First-principles data

According to GGA-PBEsol, Ge1 Pt2 Si1 (Pmc21) (uniaxial strain ε = +1.5% along [100]) has a calculated E_g of 0.0 eV.

According to WC, Ba2 Bi1 O6 Ta1 (C2/m) (biaxially strained by -1.5% in the (100) plane) has a calculated E_g of 2.4 eV. As measured, Ba2 Bi1 O6 Ta1 (R-3) has a band gap of 3.2 eV (film, 40 nm, optical absorption).